Simulation summary

formula; space group; system; theory; calculated electronic band gap [eV]; measured
MnTiPb₂O₆; P4/mmm; -; HSE; 0.00; -
GeSnO4; P-4m2; on the lattice of HfSnO4; GLLB-SC; 1.00; -
CdMgSSe; R3m; -2.4% uniaxial strain along [0001]; HSE06@PBE; 2.53; -
Cd₂AsI; R3̄m; -; GGA-PBE; 0.00; -
Cd3F2Br2Cl2; Fmmm; +0.5% uniaxial strain along [001]; HSE06@PBE; 3.30; -
GeScSbTe₄; R3m; +1.6% biaxial strain in the (0001) plane; rev-vdW-DF2; 0.00; -
CSi₂O₆; C222; -; HSEsol; 7.85; -
ZnPtSi; P6̄2m; at 3 GPa; GGA-PBEsol; 0.00; -
CdTl₂GeTe₄; I4̄2m; +2% uniaxial strain along [001]; r²SCAN; 0.73; -
InS; C2/m; +3% biaxial strain in the (010) plane, other dimensions held; PBE+D3(BJ); 0.66; unstrained InS (orthorhombic, Pnnm): band gap = 1.9 eV
BiPb; P4/mmm; -; GGA-PBE; 0.00; -
CuBa₂O₂Te; P4/mmm; -0.5% uniaxial strain along [001]; GGA-PBE; 0.00; -
GaInNSb; R3m; +2% biaxial strain in the (0001) plane; GGA-PBE; 0.00; -
tetragonal TiPbO₃; -; +2% biaxial strain in the (001) plane, other dimensions held; GW (G0W0 from PBE); 3.48; -
Sn₂Si₃; Cm; -; GGA-PBE; 0.00; -
rutile SnO₂; -; -; GW (G0W0 from PBE); 1.87; band gap = 3.59 eV (rutile)
GaInS₃; C2/m; +1% biaxial strain in the (001) plane; rev-vdW-DF2; 0.45; unstrained GaInS3 (P61): band gap = 2.73 eV (imaging spectroscopic ellipsometry)
SnPbSeTe; Pmm2; -; DFT-LDA; 0.00; -
Sn₃HfO₈; P4̄m2; -; HSE06@PBE; 2.81; -
tetragonal ZrOS; -; +2% uniaxial strain along [110]; GW (G0W0 from PBE); 1.58; -
BiFeSrPbO₆; F4̄3m; at 4 GPa; HSE; 0.00; -
Bi₃SbTe₆; R3m; -; r2SCAN+D3(BJ); 0.56; -
Ca2TiZrO6; P4/mmm; at 4 GPa; HSE; 3.95; -
Zr₂ScKO₆; Amm2; -; HSEsol; 5.07; -